Computed values

DFT (PBEsol) run on BaPbTiNbO6 (space group I4/mmm), at 1.5 GPa finished: density of states within about 0.4 eV of the Fermi energy = 0.228 states/eV per atom
v2-sregTM run on Pb3Ag2Zn2P4 (space group P-3m1), on the lattice of Ca3Ag2Zn2P4 finished: density of states within about 0.4 eV of the Fermi energy = 0.133 states/eV per atom
MS2 run on YBa2Ag3O6 (space group P4/mmm), at 4 GPa finished: density of states within about 0.4 eV of the Fermi energy = 0.105 states/eV per atom
HISS run on Ba6Bi3N2 (space group I4/mmm), -2% uniaxial strain along [110] (remark: doubtful: it relaxed to a cell whose proportions differ from the given one's by over 8%) finished: density of states within about 0.4 eV of the Fermi energy = 0.553 states/eV per atom, ΔE vs. the undeformed cell = 2.328 meV atom⁻¹, uniaxial normal stress (compression negative) = -0.915 GPa
r2SCAN+rVV10 run on AuNi8CuSn2 (space group P3m1, trigonal) finished: density of states within about 0.4 eV of the Fermi energy = 0.986 states/eV per atom
DFT (PBEsol) run on Ir2Ta (space group Pnma, orthorhombic) finished: density of states within about 0.4 eV of the Fermi energy = 0.555 states/eV per atom, polycrystalline shear modulus in the Voigt-Reuss-Hill approximation = 161.6 GPa, Hill Young's modulus EH = 416.0 GPa, Voigt-Reuss-Hill Poisson ratio ν_VRH = 0.287, longitudinal wave speed cL in a polycrystal = 5.106 km s⁻¹, aggregate shear-wave velocity VS = 2.792 km s⁻¹
MS0 run on 4Hb-TaSe2 (space group P63/mmc, hexagonal) finished: density of states within about 0.4 eV of the Fermi energy = 0.532 states/eV per atom
SG4 run on Li7Nb12N24 (space group P-1, triclinic), at the lattice parameters of Li7Nb12O24 finished: density of states within about 0.4 eV of the Fermi energy = 0.265 states/eV per atom
DFT-LDA run on MnIr3O8 (space group R-3m), +2% uniaxial strain along [11-20] finished: density of states within about 0.4 eV of the Fermi energy = 0.699 states/eV per atom, spin polarisation near the Fermi level = 1.61 %, maximum atom-resolved spin moment = 2.535 Bohr magnetons
DFT (PBEsol) run on Mo3InO9 (space group P6mm, hexagonal), +1.2% [0001] uniaxial strain finished: density of states within about 0.4 eV of the Fermi energy = 0.320 states/eV per atom, spin polarisation near the Fermi level = 13.00 %, maximum atom-resolved spin moment = 0.189 Bohr magnetons, ΔE vs. the undeformed cell = 0.277 meV atom⁻¹, uniaxial normal stress (compression negative) = 0.936 GPa
HSE06+D3(BJ) run on NbTe2 (space group P63/mmc), -1% biaxial strain in the (0001) plane finished: density of states within about 0.4 eV of the Fermi energy = 0.532 states/eV per atom
r2SCAN meta-GGA run on TiCrSb (space group Pnma, orthorhombic) (remark: doubtful) finished: density of states within about 0.4 eV of the Fermi energy = 0.562 states/eV per atom, polycrystalline shear modulus in the Voigt-Reuss-Hill approximation = 45.78 GPa, Hill Young's modulus EH = 118.0 GPa, maximum atom-resolved spin moment = 3.329 Bohr magnetons, Voigt-Reuss-Hill Poisson ratio ν_VRH = 0.289, longitudinal wave speed cL in a polycrystal = 4.798 km s⁻¹
SOGGA run on Sc2GeSe (space group Fmmm, orthorhombic) finished: density of states within about 0.4 eV of the Fermi energy = 0.265 states/eV per atom
rev-vdW-DF2 run on URuB4 (space group Cmmm), +1% uniaxial strain along [001] finished: density of states within about 0.4 eV of the Fermi energy = 0.975 states/eV per atom
DFT-LDA run on NbWS2Se2 (space group Pm), +1.6% biaxial strain in the (001) plane finished: density of states within about 0.4 eV of the Fermi energy = 0.379 states/eV per atom
DFT-LDA run on CaCu2Zn3O6 (space group P31m, trigonal) finished: density of states within about 0.4 eV of the Fermi energy = 0.510 states/eV per atom, spin polarisation near the Fermi level = -32.48 %, maximum atom-resolved spin moment = 0.580 Bohr magnetons
DFT-LDA run on HfNbTaTiC4 (space group P-1), -2.4% biaxial strain in the (100) plane finished: density of states within about 0.4 eV of the Fermi energy = 0.289 states/eV per atom
r2SCAN meta-GGA run on Sc3C2Ge (space group P63/mmc), -2.25% biaxial strain in the (11-20) plane, other dimensions held finished: density of states within about 0.4 eV of the Fermi energy = 0.555 states/eV per atom, ΔE vs. the undeformed cell = 11.91 meV atom⁻¹, avg. in-plane stress (+ = tension) = -5.900 GPa
MS0 run on Mn5FePt2Ni8 (space group P-1, triclinic), -3% (001) biaxial strain finished: density of states within about 0.4 eV of the Fermi energy = 0.808 states/eV per atom, spin polarisation near the Fermi level = 10.79 %, maximum atom-resolved spin moment = 3.459 Bohr magnetons
DFT (PBEsol) run on Fe3CoPtNi7 (space group Pmmm, orthorhombic), -0.5% (001) biaxial strain finished: density of states within about 0.4 eV of the Fermi energy = 0.849 states/eV per atom, spin polarisation near the Fermi level = -55.27 %, maximum atom-resolved spin moment = 2.887 Bohr magnetons, ΔE vs. the undeformed cell = 0.508 meV atom⁻¹, avg. in-plane stress (+ = tension) = -1.482 GPa
BLYP run on UWB4 (space group Cmmm, orthorhombic), +3% (001) biaxial strain, out-of-plane dimension fixed finished: density of states within about 0.4 eV of the Fermi energy = 0.907 states/eV per atom, spin polarisation near the Fermi level = 28.71 %
DFT-LDA run on Fe4GaAl5 (space group P4/mmm, tetragonal), FM finished: density of states within about 0.4 eV of the Fermi energy = 0.846 states/eV per atom, spin polarisation near the Fermi level = -32.43 %, maximum atom-resolved spin moment = 0.707 Bohr magnetons
MGGAC run on NbRu2Al (space group Pm-3m, cubic) finished: density of states within about 0.4 eV of the Fermi energy = 0.296 states/eV per atom
r2SCAN meta-GGA run on ZrTa2Fe3 (space group P4/mmm, tetragonal), opposite spins on successive (100) layers finished: density of states within about 0.4 eV of the Fermi energy = 0.731 states/eV per atom, maximum atom-resolved spin moment = 1.568 Bohr magnetons, energy relative to the ferromagnetically initialized state = -2.60 meV per Fe atom
r2SCAN meta-GGA run on MoWN2 (space group P-6m2, hexagonal), at p = 20 GPa finished: density of states within about 0.4 eV of the Fermi energy = 0.504 states/eV per atom
HSE03 run on Zr4PtIn2Ga (space group I4mm) finished: density of states within about 0.4 eV of the Fermi energy = 0.590 states/eV per atom
HSEsol run on Hf6Zn4InPb (space group I4/mmm, tetragonal) finished: density of states within about 0.4 eV of the Fermi energy = 0.539 states/eV per atom
rVV10 run on NbPt4Se8Te2 (space group P3m1, trigonal), +2.4% (0001) biaxial strain, out-of-plane dimension fixed finished: density of states within about 0.4 eV of the Fermi energy = 0.415 states/eV per atom, ΔE vs. the undeformed cell = 14.23 meV atom⁻¹, avg. in-plane stress (+ = tension) = 3.851 GPa
DFT (PBEsol) run on Nb2WReS8 (space group Pmm2), on the lattice of Nb2WReSe8 finished: density of states within about 0.4 eV of the Fermi energy = 0.481 states/eV per atom, maximum atom-resolved spin moment = 0.000 Bohr magnetons
r2SCAN meta-GGA run on Ta2TiO6 (space group C2/m, monoclinic), C2/m ordered phase, 33% dissimilar pairs finished: density of states within about 0.4 eV of the Fermi energy = 0.328 states/eV per atom, spin polarisation near the Fermi level = 37.42 %, maximum atom-resolved spin moment = 0.650 Bohr magnetons, energy difference ΔE with respect to the C2/m arrangement having 67% dissimilar-atom pairs = 5.840 meV atom⁻¹
HISS run on Ti7Ni6 (space group R-3m, rhombohedral), +0.75% (0001) biaxial strain finished: density of states within about 0.4 eV of the Fermi energy = 0.837 states/eV per atom
DFT-LDA run on U2RhIn8 (space group P4/mmm, tetragonal) (remark: not the ground state) finished: density of states within about 0.4 eV of the Fermi energy = 1.521 states/eV per atom, spin polarisation near the Fermi level = 58.46 %, maximum atom-resolved spin moment = 2.097 Bohr magnetons; vs experiment: ordered moment 1.7 μB (single crystal, for U, single-crystal neutron diffraction)